Calculated properties

We ran rVV10 on diaoyudaoite (sodium beta-alumina) and found that its formation energy is -3.12 eV/atom.
When tetragonal CaC$_{2}$ (calcium acetylide) [I4/mmm, no. 139] is calculated with DFT-r2SCAN, the calculated least direct gap is 2.72 eV.
When tetragonal Cu$_{3}$SbSe$_{4}$ [I$\bar{4}$2m, no. 121] is calculated with OFR2, the bulk modulus is 68 GPa.
When BN [F-43m] is calculated with DFT-HSE06, the lattice constant a is 3.596 Å. In the lab, it shows a = 3.615 Å (cubic (fcc)).
We ran vdW-DF-cx on orthorhombic BeAl$_{2}$O$_{4}$ (beryllium aluminum oxide) [Pnma, no. 62] and found that its formation energy is -3.10 eV/atom. In experiments on it, the formation enthalpy is -2300.8 kJ/mol, or -3.4066 eV/atom (chrysoberyl, 298.15 K).
When hcp osmium is calculated with optB86b-vdW, the elastic constant C33 is 851 GPa, the elastic constant C44 is 262 GPa and the elastic constant C66 is 263 GPa. When Os (P63/mmc) is measured, the C33 is 819.9 GPa (single crystal, 300 K), the C44 is 259.2 GPa (single crystal, 300 K) and the C66 is 268 GPa (single crystal).
We ran revPBE on Heusler Rh2MnSn [Fm-3m] and found that its formation energy is -0.44 eV/atom.
We ran DFT-r2SCAN on CsTi3Bi5 [P6/mmm] and found that its formation energy is -0.39 eV/atom.
When Zn3As2 [P42/nmc] is calculated with r2SCAN0, the volume is 20.3 Å³/atom. Experiment gives it a volume of 20.33 Å³/atom (diffraction).
When Heusler Pd$_{2}$TiSn [Fm$\bar{3}$m, no. 225] is calculated with DFT-r2SCAN, the cohesive energy is 4.64 eV per atom.
When AlB2-type vanadium diboride [P6/mmm, no. 191] is calculated with PBE0, the lattice constant a is 2.975 Å and the lattice constant c is 2.976 Å. Measurements on it find a = 2.998, c = 3.057 Å (AlB2 type).
When Nb$_{2}$CAs MAX phase [P6$_{3}$/mmc, no. 194] is calculated with r2SCAN+D3 (remark: the same as without the splitting, since it is a metal in r²SCAN+D3), the highest phonon at Γ with LO-TO splitting is 611 cm⁻¹.